DFT results

cubic Mg2RuH6 in Fm-3m by PBEsol+DMFT => maximum long-time d-shell magnetic moment in the paramagnetic phase 0.000 μB, largest instantaneous d-shell magnetic moment 1.199 μB
Ti2Ir3CuSi4 in P-4m2 by DFT-HSE06 => density of states within about 0.2 eV of the Fermi energy 0.420 states/eV per atom, arithmetic mean of the Voigt and Reuss shear moduli 59.20 GPa, modulus of elasticity (Hill average) 161.1 GPa, elastic stiffness constant C11 226.4 GPa, elastic stiffness constant C12 181.8 GPa, elastic stiffness constant C13 142.4 GPa
monoclinic CoPtNi4 in C2/m by EAM (force field) => arithmetic mean of the Voigt and Reuss shear moduli 71.69 GPa, modulus of elasticity (Hill average) 191.7 GPa, Poisson's ratio from the Hill-averaged bulk and shear moduli 0.337, longitudinal sound velocity v_l (polycrystalline) 4.932 km/s, polycrystalline shear wave velocity 2.445 km/s, θ_D^el 364.3 K
NiLi2Mn2O6 in R3 by DFT-PBEsol => largest local magnetic moment (spin contribution) 2.660 μB
trigonal In4TeSe2S in P3m1 by r²SCAN+D3(BJ) => unit cell dimension a 4.060 angstrom, unit-cell parameter c 17.02 angstrom, mass density 5.309 g/cc, mean nearest-neighbour distance 2.666 angstrom
CsCl-type iron monoaluminide, uniaxial ε_[110] = +2%, ε_⊥ = 0 by HISS (remark: doubtful: the cells may be in different spin or electronic states, so their differences needn't come from the stated change) => total magnetic moment per atom 1.2 μ_B/atom
Ta2VSnSe8 in P3m1, -1% uniaxial strain along [11-20] by DFT (LDA) => total magnetic moment per atom 0.1 μ_B/atom
Sc2AuIn in P4/mmm by DFT-PBEsol => lowest zone-center optical phonon frequency (negative if imaginary) 72.16 cm⁻¹
tetragonal La2Pd4GeSb3 in P-4m2 by SevenNet-0 (machine-learned potential) => formation energy from the elements -0.9 eV atom⁻¹
monoclinic C2H6Zn in P2_1/c by rVV10 (remark: doubtful: two programs disagree under rVV10) => V/N 10 Å3/atom; vs experiment: volume = 10.61 Å³/atom (150 K, diffraction)
cubic PdAg in Fd-3m by DFT-PBEsol => V/N 15 Å3/atom
orthorhombic MnFe8Ni3 in Pmmm by DFT-r2SCAN => V/N 12 Å3/atom
trigonal Ba2SrZr2SnO9 in P-3m1 by mTASK => CBM effective mass 0.86 m0
rhombohedral Mo3Cr3Ge2 in R32 by DFT-PBEsol => density of states within about 0.2 eV of the Fermi energy 0.666 states/eV per atom
triclinic Cd2Hg2Te3S in P1, uniaxial ε_[001] = -3%, ε_⊥ = 0 by Stillinger-Weber (force field) => E(ε) − E(0) 6.000 meV atom⁻¹, applied uniaxial stress (σ > 0 for tension) -2.049 GPa
cubic CmPt2 in Fd-3m by WC => total magnetic moment per atom 2.3 μ_B/atom